DFT results

Compound  Space group  Theory  Result  measured
TaPd2Au  R-3m  DFT (PBEsol)  N(E) within ~0.2 eV of E_F 0.660 states/eV per atom; average Fermi velocity 5.588 10⁵ m/s; Voigt–Reuss–Hill shear modulus 55.52 GPa; isotropic Young's modulus in the Voigt–Reuss–Hill (VRH) scheme 151.8 GPa; C11 268.5 GPa; C12 161.7 GPa  -
MoP  I41md  r2SCAN meta-GGA  N(E) within ~0.2 eV of E_F 0.565 states/eV per atom; average Fermi velocity 4.216 10⁵ m/s  -
Ti3Ta2NbGe4 (titanium tantalum niobium germanide)  Amm2  DFT (PBEsol)  N(E) within ~0.2 eV of E_F 0.356 states/eV per atom  -
Ni3Sn-type Mn3Sn  -  AM05  N(E) within ~0.2 eV of E_F 0.863 states/eV per atom; spin polarization P close to the Fermi level -23.58 %; largest local magnetic moment (spin contribution) 3.252 μB  ordered moment 3 μB (hexagonal, AB-stacked breathing kagome, for Mn, neutron diffraction)